Calculated properties

Co5Pd (P-6m2, #187) was studied in EAM (force field), where its average volume per atom equals 11.9 Å³ per atom.

Within HSE06, SnGeO4 (P-421m) (2 + 2 superlattice) is found to have an average volume per atom of 10.6 Å³ per atom.

Experimentally, YSi2 (P6/mmm) has a volume of 17.53 Å³/atom (diffraction). Within r2SCAN, YSi2 (P6/mmm) is found to have an average volume per atom of 19.1 Å³ per atom.

Ti2PdIrSiGe (P2_1, #4) ((2+2) SL) was studied in SevenNet-l3i5 (machine-learned potential), where its average volume per atom equals 15.3 Å³ per atom.

Within SevenNet-0 (machine-learned potential), Nb6CoRh (Pm-3) (1 + 1 superlattice) is found to have an average volume per atom of 17.0 Å³ per atom.

Within r2SCAN, ordered Ta0.5Nb0.5Au3Zn2 (P4/mmm, #123) ((1+1) SL) is found to have an average volume per atom of 16.3 Å³ per atom.

Sc2TaNbN4 (P3m1) (3 + 3 superlattice) was studied in PET-MAD-S 1.6 (machine-learned potential), where its average volume per atom equals 10.9 Å³ per atom.

Within r2SCAN+D3(BJ), SnSeS (P-3m1, #164) ((4+4) SL) is found to have an average volume per atom of 24.6 Å³ per atom.